First-principles data

Calculations on orthorhombic AgMg3Zn2 (Amm2) with LDA yield a cell volume per atom of 17.1 Å³/atom.
Calculations on AlB2-type TaB2 (P6/mmm) with vdW-DF-cx yield a cell volume per atom of 9.1 Å³/atom. In the lab, TaB2 (P6/mmm) shows a volume of 8.93 Å³/atom (diffraction).
With HSE06, we obtain for Ba2Sr2P2O (I4/mmm) a cell volume per atom of 28.3 Å³/atom.
With r²SCAN+rVV10, we obtain for TiCo2In (Fm-3m) (remark: doubtful) a cell volume per atom of 13.7 Å³/atom.
With LDA, we obtain for HgBeZn2S4 (R3m) a cell volume per atom of 18.7 Å³/atom.
Calculations on orthorhombic InAl4SbAs4 (Imm2) (under an applied pressure of 6 GPa) with r²SCAN+D4 yield a cell volume per atom of 23.0 Å³/atom.
With r²SCAN, we obtain for trigonal InGa5Sb6 (P3m1) a cell volume per atom of 29.9 Å³/atom.
With PBEsol, we obtain for monoclinic HfNb2TiC4 (P2/m) a cell volume per atom of 11.0 Å³/atom.
Calculations on triclinic ScAsSSe3 (P1) with AM05 yield a cell volume per atom of 26.2 Å³/atom.
Calculations on hexagonal Ni3In2Sn (P6/mmm) with r²SCAN yield a cell volume per atom of 17.0 Å³/atom.
Calculations on orthorhombic Ca2Nb2O7 (Cmc21) with HISS yield a cell volume per atom of 12.9 Å³/atom. When Ca2Nb2O7 (Pna21) is measured, the volume is 12.73 Å³/atom (293 K, diffraction).
Calculations on tetragonal Cu3AgCl4 (I-42m) with r²SCAN yield a cell volume per atom of 20.9 Å³/atom.
With rev-vdW-DF2, we obtain for WS2 (P63mc) a cell volume per atom of 17.8 Å³/atom. In experiments on WS2 (R3m), the volume is 17.74 Å³/atom (diffraction).
With r²SCAN-L, we obtain for tetragonal TaRu2Cu (I-4m2) a cell volume per atom of 14.3 Å³/atom.
With r²SCAN+D3(BJ)-ATM, we obtain for tetragonal zircon BiVO4 (I41/amd) a cell volume per atom of 14.2 Å³/atom. As measured, it has a volume of 14.63 Å³/atom (diffraction).
Calculations on ScPtNiGa (P-6m2) with LDA yield a cell volume per atom of 15.1 Å³/atom.
With vdW-DF3-opt2, we obtain for tetragonal TlF (P4/nmm) (under an applied pressure of 1 GPa) a cell volume per atom of 20.4 Å³/atom. As measured, TlF (P4/nmm) at ambient pressure has a volume of 21.91 Å³/atom (diffraction).
Calculations on LaPdAu2 (R3m) with PBEsol yield a cell volume per atom of 21.4 Å³/atom.
With PBEsol+D3(BJ), we obtain for AgIn2 (P63/mmc) a cell volume per atom of 20.7 Å³/atom. As measured, AgIn2 (I4/mcm) has a volume of 22.17 Å³/atom (diffraction).
Calculations on monoclinic Zn2SnTe2Se2 (P2) (under an applied pressure of 6 GPa) with LDA yield a cell volume per atom of 24.0 Å³/atom.
With MACE-MPA-0 (machine-learned potential), we obtain for TaVCrRu (P4mm) a cell volume per atom of 14.2 Å³/atom.
Calculations on rhombohedral Cd3Mg2STe4 (R3m) with r²SCAN yield a cell volume per atom of 32.4 Å³/atom.
Calculations on cubic MnNi3S4 (P-43m) (-1.5% biaxial strain parallel to (110)) with HSE06 yield a cell volume per atom of 16.3 Å³/atom.
With r²SCAN+rVV10, we obtain for rhombohedral NaAlPb2O6 (R3) a cell volume per atom of 12.0 Å³/atom.